DFT results

tetragonal strontium manganese antimonide SrMnSb2 (P4/nmm, No. 129) / SCAN+rVV10 / mean atomic volume 28 Å3/atom
tetragonal sodium lead gallium oxide NaPb2GaO4 (I-42m, No. 121) / optB88-vdW / mean atomic volume 18 Å3/atom
orthorhombic BaNi2Ga5 intermetallic (Immm, No. 71) / optPBE-vdW / mean atomic volume 19 Å3/atom
orthorhombic La4SiSbSe2 (Imma, No. 74) / PBEsol / mean atomic volume 29 Å3/atom
orthorhombic POI3 (Pmn2_1, No. 31), ε_[001] = +1.5%, uniaxial / rev-vdW-DF2 / mean atomic volume 37 Å3/atom
TiSi3O8 (P2/m), +0.5% biaxial strain in the (001) plane / PBEsol / mean atomic volume 9 Å3/atom
Ta3VIr2 (Fmm2) / r2SCAN+rVV10 / mean atomic volume 17 Å3/atom
tetragonal iridium aluminum oxide IrAlO4 (I4_1md, No. 109), under an applied pressure of 2.5 GPa / PBEsol / mean atomic volume 10 Å3/atom
trigonal Re2W2S5Te3 (P3m1, No. 156) / rev-vdW-DF2 / mean atomic volume 20 Å3/atom
monoclinic Fe2HfYCGe2 (Cm, No. 8), under an applied pressure of 2.5 GPa / PBEsol / mean atomic volume 14 Å3/atom
rhombohedral Al3B4N6As (R3m, No. 160), under biaxial strain of +1.6% in the (0001) plane / TPSS / mean atomic volume 9 Å3/atom
Zn8AlGa (C2/m), -1.5% biaxial strain in the (001) plane / PBEsol / mean atomic volume 15 Å3/atom
α-quartz SiO2 / PBEsol / mean atomic volume 13 Å3/atom [lab value: volume = 12.56 Å³/atom (diffraction)]
tetragonal Au2AgSn intermetallic (P4/mmm, No. 123) / vdW-DF-cx / mean atomic volume 19 Å3/atom
orthorhombic sodium selenide NaSe (Cmce, No. 64) / LDA (remark: doubtful: it relaxed to a cell whose proportions differ from the given one's by over 8%) / mean atomic volume 21 Å3/atom
monoclinic sodium manganese oxide NaMnO2 (P2/c, No. 13), ε_[001] = -0.75%, uniaxial / PET-OMat-S (machine-learned potential) / mean atomic volume 11 Å3/atom [lab value: unstrained NaMnO2 (C2/m): volume = 10.70 Å³/atom (diffraction)]
Ta6MoW4Ru (Imm2) / r2SCAN / mean atomic volume 17 Å3/atom
rhombohedral AlGa4N2Sb3 (R3m, No. 160) / LDA / mean atomic volume 21 Å3/atom
tetragonal zirconium platinum sulfide ZrPtS4 (I4_1md, No. 109) / PBEsol / mean atomic volume 20 Å3/atom
delafossite AlAgO2 (R-3m, No. 166), ε_[1-100] = -1.6%, uniaxial / HSE06 / mean atomic volume 11 Å3/atom [lab value: unstrained AlAgO2 (P63/mmc): volume = 11.09 Å³/atom (diffraction)]
tetragonal cobalt aluminum silicide Co5Al4Si (P4/mmm, No. 123) / HISS (remark: doubtful) / mean atomic volume 11 Å3/atom
tetragonal CrNi6Sn intermetallic (P4/mmm, No. 123), ε_[001] = -1%, uniaxial / PET-OMat-S (machine-learned potential) / mean atomic volume 12 Å3/atom
orthorhombic PdCoNi4 intermetallic (Pmmm, No. 47) / PBEsol / mean atomic volume 11 Å3/atom
B4BiAsSb2 (Amm2), -0.8% biaxial strain in the (001) plane / r2SCAN / mean atomic volume 17 Å3/atom